DFT results

Formula	Space group	System	Method	Result	observed
BaSrHfS4	Cmmm	-0.5% biaxial strain in the (001) plane	HSE06	lattice constant a 6.931 Å; lattice constant b 15.33 Å; lattice constant c 6.996 Å; density 4.751 g/cm³; mean distance to the nearest neighbour 2.625 Å; shortest distance from S to its first shell of neighbours 2.459 Å	-
C2H5N3O3	Cc, monoclinic	external pressure of 2 GPa	r²SCAN+D3(BJ)	lattice constant a 9.311 Å; lattice constant b 3.374 Å; lattice constant c 12.46 Å; density 2.033 g/cm³; mean distance to the nearest neighbour 1.088 Å; shortest distance from O to its first shell of neighbours 1.023 Å	C2H5N3O3 (Cc): a = 9.397, b = 3.673, c = 12.751 Å (single crystal, 77 K, single-crystal X-ray diffraction, on the paper's own axes)
Ti2CrZn	P4/mmm, tetragonal	-	r2SCAN	lattice constant a 3.088 Å; lattice constant c 6.133 Å; density 6.051 g/cm³; mean distance to the nearest neighbour 2.631 Å	-
CH8N4O4S	P-1, triclinic	external pressure of 1.5 GPa	r²SCAN+D3(BJ)	lattice constant a 5.840 Å; lattice constant b 7.285 Å; lattice constant c 7.454 Å; density 1.999 g/cm³; mean distance to the nearest neighbour 1.171 Å; shortest distance from H to its first shell of neighbours 1.012 Å	-
Pd7Pb	Fm-3m, cubic	-	r2SCAN	lattice constant a 7.975 Å; density 12.47 g/cm³; mean distance to the nearest neighbour 2.820 Å; shortest distance from Pb to its first shell of neighbours 2.820 Å; longest distance from Pb to its first shell of neighbours 2.820 Å	-
Ni2Si	Pnma, orthorhombic	under uniaxial strain of +2% in the [010] direction	r2SCAN	lattice constant a 4.894 Å; lattice constant b 3.768 Å; lattice constant c 6.972 Å; density 7.516 g/cm³; mean distance to the nearest neighbour 2.304 Å; shortest distance from Si to its first shell of neighbours 2.288 Å	Ni2Si (Pnma): a = 5.009 Å (powder, X-ray diffraction, on the paper's own axes); unstrained Ni2Si (Pnma): density 7.21 g/cm³ (290 K)
C6H22Br4N2Sn	P-1, triclinic	external pressure of 1 GPa	r²SCAN+D3(BJ)	lattice constant a 6.595 Å; lattice constant b 7.418 Å; lattice constant c 8.114 Å; density 2.500 g/cm³; mean distance to the nearest neighbour 1.244 Å; shortest distance from N to its first shell of neighbours 1.033 Å	-
Ba2PtNiS6	Fm-3m, cubic	external pressure of 3 GPa	r2SCAN	lattice constant a 9.378 Å; density 5.805 g/cm³; mean distance to the nearest neighbour 2.510 Å; shortest distance from Pt to its first shell of neighbours 2.392 Å; longest distance from Pt to its first shell of neighbours 2.392 Å; change in volume -3.457 %	-
WTiSi3C5	P3m1, trigonal	-	r2SCAN	lattice constant a 3.130 Å; lattice constant c 13.47 Å; density 5.463 g/cm³; mean distance to the nearest neighbour 1.922 Å	-
La2P	I4/mmm, tetragonal	ε_biax = -2.25% in the (001) plane	r2SCAN	lattice constant a 4.293 Å; lattice constant c 17.28 Å; density 6.440 g/cm³; mean distance to the nearest neighbour 3.101 Å; shortest distance from La to its first shell of neighbours 3.035 Å; longest distance from La to its first shell of neighbours 3.192 Å	-
Cu2InGaS4	I-42m, tetragonal	-	HSE06	lattice constant a 5.451 Å; lattice constant c 10.93 Å; density 4.499 g/cm³; mean distance to the nearest neighbour 2.333 Å; shortest distance from Cu to its first shell of neighbours 2.336 Å; longest distance from Cu to its first shell of neighbours 2.336 Å	-
C3HClTe3	P2_1/c, monoclinic	external pressure of 4 GPa	r²SCAN+D3(BJ)	lattice constant a 3.951 Å; lattice constant b 11.03 Å; lattice constant c 14.18 Å; density 4.898 g/cm³; mean distance to the nearest neighbour 1.673 Å; shortest distance from H to its first shell of neighbours 1.081 Å	-
Zn3PrBi2	P-3m1, trigonal	ε_biax = +3.6% in the (0001) plane	PBEsol	lattice constant a 5.093 Å; lattice constant c 6.271 Å; density 8.900 g/cm³; mean distance to the nearest neighbour 2.981 Å; shortest distance from Zn to its first shell of neighbours 2.904 Å; longest distance from Zn to its first shell of neighbours 3.367 Å	-
LiS8	Cm, monoclinic	external pressure of 1.5 GPa	r2SCAN	lattice constant a 10.13 Å; lattice constant b 7.563 Å; lattice constant c 6.122 Å; density 2.342 g/cm³; mean distance to the nearest neighbour 1.957 Å	-
HfZr2VN4	Cm, monoclinic	under uniaxial strain of -1.5% in the [100] direction	PBEsol	lattice constant a 5.376 Å; lattice constant b 3.166 Å; lattice constant c 10.34 Å; density 8.960 g/cm³; mean distance to the nearest neighbour 2.184 Å; shortest distance from N to its first shell of neighbours 2.107 Å	-
LaYSbBi	R3m, rhombohedral	under uniaxial strain of +1% in the [11-20] direction	r2SCAN	lattice constant a 4.560 Å; lattice constant c 22.19 Å; density 6.921 g/cm³; mean distance to the nearest neighbour 3.180 Å; shortest distance from Bi to its first shell of neighbours 3.182 Å; longest distance from Bi to its first shell of neighbours 3.303 Å	-
LiAgBi2Se4	P2/m, monoclinic	-	r2SCAN	lattice constant a 7.057 Å; lattice constant b 4.142 Å; lattice constant c 7.175 Å; density 7.154 g/cm³; mean distance to the nearest neighbour 2.883 Å; β of the conventional cell 110.1 °	-
Ir2Sn2SeS	Pc	-1.2% biaxial strain in the (010) plane	HSE06	lattice constant a 6.234 Å; lattice constant b 6.309 Å; lattice constant c 6.260 Å; density 10.69 g/cm³; mean distance to the nearest neighbour 2.448 Å; shortest distance from S to its first shell of neighbours 2.335 Å	-
GaAl3P4	Pmm2, orthorhombic	ε_biax = -0.75% in the (100) plane	PBEsol	lattice constant a 3.885 Å; lattice constant b 7.673 Å; lattice constant c 5.415 Å; density 2.825 g/cm³; mean distance to the nearest neighbour 2.353 Å; shortest distance from Ga to its first shell of neighbours 2.350 Å	-
CaCu2O3	Pmmn	-1.5% uniaxial strain along [100]	r2SCAN	lattice constant a 4.013 Å; lattice constant b 10.31 Å; lattice constant c 3.520 Å; density 4.906 g/cm³; mean distance to the nearest neighbour 1.932 Å; shortest distance from Cu to its first shell of neighbours 1.861 Å	CaCu2O3 (orthorhombic buckled two-leg ladder, Pmmn): a = 9.949 Å (10 K, Pmmn setting, neutron powder diffraction, on the paper's own axes)
ZrTi2PdSi4	Pm, monoclinic	ε_biax = +0.8% in the (010) plane	r2SCAN	lattice constant a 5.212 Å; lattice constant b 3.674 Å; lattice constant c 6.587 Å; density 5.360 g/cm³; mean distance to the nearest neighbour 2.534 Å; shortest distance from Ti to its first shell of neighbours 2.569 Å	-
Nb5B6	Cmmm, orthorhombic	ε_biax = -1% in the (001) plane	r2SCAN	lattice constant a 3.123 Å; lattice constant b 22.56 Å; lattice constant c 3.326 Å; density 7.503 g/cm³; mean distance to the nearest neighbour 2.087 Å; shortest distance from Nb to its first shell of neighbours 2.365 Å	-
NaTiS2	P-3m1, trigonal	external pressure of 5 GPa	r2SCAN	lattice constant a 3.438 Å; lattice constant c 6.632 Å; density 3.302 g/cm³; mean distance to the nearest neighbour 2.521 Å; shortest distance from Ti to its first shell of neighbours 2.450 Å; longest distance from Ti to its first shell of neighbours 2.450 Å	-
AuSnBi	P-43m, cubic	-	r2SCAN	lattice constant a 6.881 Å; density 10.70 g/cm³; mean distance to the nearest neighbour 2.915 Å	-
Pb2CaB6O12	R-3, rhombohedral	ε_biax = -2.25% in the (0001) plane	r²SCAN+rVV10	lattice constant a 6.896 Å; lattice constant c 17.29 Å; density 4.977 g/cm³; mean distance to the nearest neighbour 1.507 Å; shortest distance from B to its first shell of neighbours 1.326 Å; longest distance from B to its first shell of neighbours 1.396 Å	-
Sn5STe4	R3m, rhombohedral	ε_biax = +2% in the (11-20) plane	PBEsol	lattice constant a 4.430 Å; lattice constant c 54.22 Å; density 6.241 g/cm³; mean distance to the nearest neighbour 2.983 Å; shortest distance from Sn to its first shell of neighbours 2.766 Å; longest distance from Sn to its first shell of neighbours 3.367 Å	-
Ti12CO3N2	Cmm2, orthorhombic	external pressure of 10 GPa	r2SCAN	lattice constant a 6.892 Å; lattice constant b 6.899 Å; lattice constant c 8.946 Å; density 5.172 g/cm³; mean distance to the nearest neighbour 2.029 Å; shortest distance from Ti to its first shell of neighbours 2.007 Å	-
TaWMo2C4	P3m1, trigonal	ε_biax = +1% in the (0001) plane	r2SCAN	lattice constant a 2.974 Å; lattice constant c 11.33 Å; density 11.57 g/cm³; mean distance to the nearest neighbour 2.209 Å; shortest distance from C to its first shell of neighbours 2.189 Å; longest distance from C to its first shell of neighbours 2.277 Å	-
Y2Ni2CGe2	C2/m, monoclinic	external pressure of 8 GPa	r2SCAN	lattice constant a 10.52 Å; lattice constant b 3.877 Å; lattice constant c 6.672 Å; density 7.030 g/cm³; mean distance to the nearest neighbour 2.148 Å; shortest distance from Ge to its first shell of neighbours 2.305 Å	-
C22H32S4	P-1, triclinic	-	r²SCAN+D3(BJ)	lattice constant a 6.152 Å; lattice constant b 6.278 Å; lattice constant c 14.11 Å; density 1.383 g/cm³; mean distance to the nearest neighbour 1.178 Å	a = 6.387, b = 14.408, c = 6.32 Å (single crystal, 293.2 K, single-crystal X-ray diffraction, on the paper's own axes)
Cd4HgZnTe6	P3m1, trigonal	-	HSE06	lattice constant a 4.583 Å; lattice constant c 22.62 Å; density 5.977 g/cm³; mean distance to the nearest neighbour 2.795 Å; shortest distance from Te to its first shell of neighbours 2.673 Å; longest distance from Te to its first shell of neighbours 2.846 Å	-
LuAlH4F2	I4/mmm	-	HSE06	lattice constant a 5.304 Å; lattice constant c 7.938 Å; density 3.629 g/cm³; mean distance to the nearest neighbour 1.779 Å	-